Simulation summary

crystal, symmetry, measured, functional, remark, result
hexagonal AgCo, "P-6m2, #187", -, EAM (force field), -, shear modulus (Hill average) 45.85 GPa; Young's modulus (Hill average) 124.3 GPa; elastic constant C11 225.9 GPa; elastic constant C12 130.1 GPa; elastic constant C13 95.94 GPa; elastic constant C33 202.2 GPa
YSc2N3, Immm, -, rev-vdW-DF2, -, shear modulus (Hill average) 141.9 GPa; Young's modulus (Hill average) 340.5 GPa; Poisson's ratio (Hill average) 0.200; longitudinal speed of sound in a polycrystal 8.790 km/s; transverse speed of sound in a polycrystal 5.384 km/s; elastic Debye temperature 762.8 K
orthorhombic FeCoPdAu, "Pmmm, #47", -, EAM (force field), -, shear modulus (Hill average) 52.07 GPa; Young's modulus (Hill average) 142.1 GPa; Poisson's ratio (Hill average) 0.364; longitudinal speed of sound in a polycrystal 4.381 km/s; transverse speed of sound in a polycrystal 2.024 km/s; elastic Debye temperature 284.0 K
monoclinic MgSnZn2O4, "Pm, #6", -, MACE-MPA-0 (machine-learned potential), -, shear modulus (Hill average) 19.22 GPa; Young's modulus (Hill average) 53.13 GPa; Poisson's ratio (Hill average) 0.382; longitudinal speed of sound in a polycrystal 4.506 km/s; transverse speed of sound in a polycrystal 1.966 km/s; elastic Debye temperature 273.6 K
orthorhombic Bi2Se2ICl, "Pmn21, #31", -, MACE-MPA-0+D3(BJ) (machine-learned potential), doubtful: it relaxed to a cell whose proportions differ from the given one's by over 8%, shear modulus (Hill average) 4.46 GPa; Young's modulus (Hill average) 12.52 GPa; Poisson's ratio (Hill average) 0.404
Sc2MgCdAl2O8, Pm, -, MACE-MPA-0 (machine-learned potential), -, shear modulus (Hill average) 54.60 GPa; Young's modulus (Hill average) 146.8 GPa; Poisson's ratio (Hill average) 0.344; longitudinal speed of sound in a polycrystal 7.421 km/s; transverse speed of sound in a polycrystal 3.617 km/s; elastic Debye temperature 534.2 K
zinc blende InN, -, "InN (P63mc): nanoindentation hardness = 8.8 GPa (295 K, nanoindentation on the basal faces)", PBE+SOC, -, shear modulus (Hill average) 47.68 GPa; Young's modulus (Hill average) 125.1 GPa; energy relative to the wurtzite structure 9.81 meV/atom; Poisson's ratio (Hill average) 0.312; Vickers hardness (empirical estimate) 7.199 GPa; longitudinal speed of sound in a polycrystal 5.179 km/s
trigonal Mg2Cd3Zn3O8, "P3m1, #156", -, SevenNet-0 (machine-learned potential), -, shear modulus (Hill average) 28.27 GPa; Young's modulus (Hill average) 77.96 GPa; elastic constant C11 144.1 GPa; elastic constant C12 85.65 GPa; elastic constant C13 83.86 GPa; elastic constant C33 174.7 GPa
orthorhombic FeSbI, "Pmn21, #31", -, SevenNet-0 (machine-learned potential), doubtful: it relaxed to a cell whose proportions differ from the given one's by over 8%, shear modulus (Hill average) 32.76 GPa; Young's modulus (Hill average) 82.15 GPa; Poisson's ratio (Hill average) 0.254; longitudinal speed of sound in a polycrystal 3.645 km/s; transverse speed of sound in a polycrystal 2.093 km/s; elastic Debye temperature 245.0 K
orthorhombic GaAl2P3, "Imm2, #44", -, GFN1-xTB (tight binding), -, shear modulus (Hill average) 37.71 GPa; Young's modulus (Hill average) 95.37 GPa
cubic Se, "Pm-3m, #221", "Se (amorphous): shear modulus = 3.76 GPa (ultrasonic sound velocity), Young's modulus = 10.3 GPa (293 K), Poisson's ratio = 0.33", MACE-MPA-0 (machine-learned potential), -, shear modulus (Hill average) 14.36 GPa; Young's modulus (Hill average) 40.26 GPa; elastic constant C11 96.56 GPa; elastic constant C12 53.73 GPa; elastic constant C44 10.94 GPa; Poisson's ratio (Hill average) 0.401
ZrSi, Fm-3m, -, SevenNet-l3i5 (machine-learned potential), -, shear modulus (Hill average) 39.71 GPa; Young's modulus (Hill average) 108.3 GPa; energy relative to the Pnma structure 236.9 meV/atom; Poisson's ratio (Hill average) 0.363; longitudinal speed of sound in a polycrystal 6.096 km/s; transverse speed of sound in a polycrystal 2.824 km/s